Calculated properties

According to DFT (PBEsol), CdHgSeTe in R3m has a V/N of 31 Å^3/atom. According to vdW-DF, NaLiI6O16 in P-4 has a V/N of 17 Å^3/atom. According to PBE+D3, theta-Al₂O₃ has a V/N of 10 Å^3/atom. As measured, Al2O3 (C2/m) has a volume of 9.37 Å³/atom (diffraction). According to SevenNet-l3i5 (machine-learned potential), Ni2Pt4Ge3 in Amm2 has a V/N of 15 Å^3/atom. At the SevenNet-l3i5 (machine-learned potential) level, LaPtGe in I41md shows a V/N of 23 Å^3/atom. According to DFT (PBE), ScAlBr4Cl2 in P-1 has a V/N of 27 Å^3/atom. At the PET-MAD-S 1.6 (machine-learned potential) level, In2AlAsN2 in Cm shows a V/N of 17 Å^3/atom. According to DFT (PBEsol), Li₂AgCu₂Cl₅ in C2/m, No. 12 has a V/N of 21 Å^3/atom. According to SevenNet-0 (machine-learned potential), Ni₃Pb₂S₂ in R3̄m, No. 166 has a V/N of 18 Å^3/atom. Measurements on it find a volume of 17.51 Å³/atom (diffraction). At the SevenNet-l3i5 (machine-learned potential) level, Pd₂Ni₃ in C2/m, No. 12 shows a V/N of 13 Å^3/atom. According to DFT (PBEsol), Ge₄ZrNbTi₂O₁₆ in I222, No. 23 has a V/N of 12 Å^3/atom. According to DFT (PBEsol), inverse Heusler Fe₂NiSi has a V/N of 11 Å^3/atom.